Within r2SCAN+rVV10, TlRbGeS3 [C2/m] is found to have a computed VBM–CBM gap of 2.05 eV.

Within r2SCAN meta-GGA, FeTiSi [P-62m] is found to have a computed VBM–CBM gap of 0.00 eV.

zircon-type CrLuO4 was studied in HSE06 hybrid DFT, where its computed VBM–CBM gap equals 2.17 eV.

FeSbS [P21/c] was studied in HSE06 hybrid DFT, where its computed VBM–CBM gap equals 1.31 eV.

Within HSE06 hybrid DFT, Ag2BaTe2 [Pnma] is found to have a computed VBM–CBM gap of 1.47 eV.

Within r2SCAN meta-GGA, CaGe2 [P-3m1] is found to have a computed VBM–CBM gap of 0.00 eV.

Al4SbAs3 [P-43m] was studied in HSE06 hybrid DFT, where its computed VBM–CBM gap equals 1.36 eV.

Within HSE06 hybrid DFT, HfMgN2 [I4_1/amd] is found to have a computed VBM–CBM gap of 1.78 eV.

Within HSE06 hybrid DFT, Bi4As2Se3 [P-3m1] is found to have a computed VBM–CBM gap of 0.44 eV.

Within HSE06 hybrid DFT, half-Heusler TiCoSb [F-43m] is found to have a computed VBM–CBM gap of 1.40 eV.

V2O11S2 [C2/c] was studied in HSE06 hybrid DFT, where its computed VBM–CBM gap equals 3.63 eV.

CrOs3 [Pm-3m] was studied in r2SCAN meta-GGA, where its computed VBM–CBM gap equals 0.00 eV.

Within r2SCAN meta-GGA, quadruple perovskite V4Cu3AgO12 is found to have a computed VBM–CBM gap of 0.00 eV.

Within GW (G0W0 from HSE06), AlZn2AgS4 [I-42m] is found to have a computed VBM–CBM gap of 3.66 eV.

Within GW (G0W0 from HSE06), Pb2Rb2S3 [I2_13] is found to have a computed VBM–CBM gap of 2.83 eV.

Within HSE06 hybrid DFT, Rh2ZnO4 spinel is found to have a computed VBM–CBM gap of 2.92 eV. Measurements on it find a band gap of 2.1 eV (normal spinel, approximate; ligand-field gap).

Sr2OTe [P4/nmm] was studied in HSEsol, where its computed VBM–CBM gap equals 2.70 eV.

Ag3PSe4 [Pmn2_1] was studied in HSE06 hybrid DFT, where its computed VBM–CBM gap equals 1.42 eV.

ScBiTe3 [R3m] was studied in r2SCAN+rVV10, where its computed VBM–CBM gap equals 1.00 eV.

Within HSE06 hybrid DFT, CuSr2SeO6 [C2/m] is found to have a computed VBM–CBM gap of 2.37 eV.

Within HSE06 hybrid DFT, Cd2As2O7 [Fd-3m] is found to have a computed VBM–CBM gap of 0.73 eV.

Within HSE06 hybrid DFT, SrS2 [I4/mcm] is found to have a computed VBM–CBM gap of 2.34 eV. Experiment gives SrS2 (C2/c) a band gap of 2.47 eV (nanostructure, diffuse reflectance).

AlBaBO4 [Cm] was studied in HSE06 hybrid DFT, where its computed VBM–CBM gap equals 6.12 eV.

orthorhombic perovskite NaSbO3 was studied in HSE06 hybrid DFT, where its computed VBM–CBM gap equals 3.02 eV. In experiments on NaSbO3 (ilmenite, R-3), the band gap is 3.6 eV.

Within HSE06 hybrid DFT, Na3InCl6 [P-31c] is found to have a computed VBM–CBM gap of 5.39 eV.

GaZr2N [P6_3/mmc] was studied in HSE06 hybrid DFT, where its computed VBM–CBM gap equals 0.00 eV.

V3NbO8 [Cm] was studied in r2SCAN+U, where its computed VBM–CBM gap equals 1.08 eV.

Bi2Sb2S3 [R-3m] was studied in HSE06 with spin-orbit coupling, where its computed VBM–CBM gap equals 0.16 eV.

hexagonal GeSb4Te7 [P-3m1] was studied in vdW-DF-cx, where its computed VBM–CBM gap equals 0.05 eV. Measurements on GeSb4Te7 (amorphous) find an optical gap of 0.5 eV (film, optical transmission).

Within an optimally tuned hybrid with spin-orbit coupling, gahnite (Al2ZnO4) is found to have a computed VBM–CBM gap of 7.53 eV.

ErOI [P4/nmm] was studied in r2SCAN+rVV10 (remark: 4f levels left out), where its computed VBM–CBM gap equals 3.76 eV.

AlCoGe [Pnma] was studied in r2SCAN meta-GGA, where its computed VBM–CBM gap equals 0.00 eV.